Within r2SCAN+D4, HgAsO3 [P-31m] is found to have a volume of 15.6 A^3/atom. NaB2F7 [No. 34] was studied in GGA-PBE, where its volume equals 18.4 A^3/atom. LiAlCr2N4 [Pnnm] was studied in r²SCAN, where its volume equals 7.8 A^3/atom. Within r2SCAN+rVV10, SnBr2F2 [No. 139] is found to have a volume of 25.7 A^3/atom. Sc2CrIr5B2 [P4/mbm] was studied in GGA-PBE, where its volume equals 13.6 A^3/atom. Y3Co2Si3 [No. 63] was studied in r²SCAN, where its volume equals 18.3 A^3/atom. Within r²SCAN, LaMgSi [I41md] is found to have a volume of 25.6 A^3/atom. LiMg3S2Br3 [No. 156] was studied in r2SCAN+rVV10, where its volume equals 21.7 A^3/atom. Within r²SCAN, antiperovskite Ni3ZnC is found to have a volume of 10.4 A^3/atom. MnThI6 [No. 163] was studied in r2SCAN+U, where its volume equals 44.6 A^3/atom. Cu3Mn4ThO12 [No. 204] was studied in PBE+U, where its volume equals 10.4 A^3/atom. When it is measured, the volume is 9.96 Å³/atom (diffraction). Within r²SCAN, FePt2Ag [No. 123] is found to have a volume of 15.1 A^3/atom.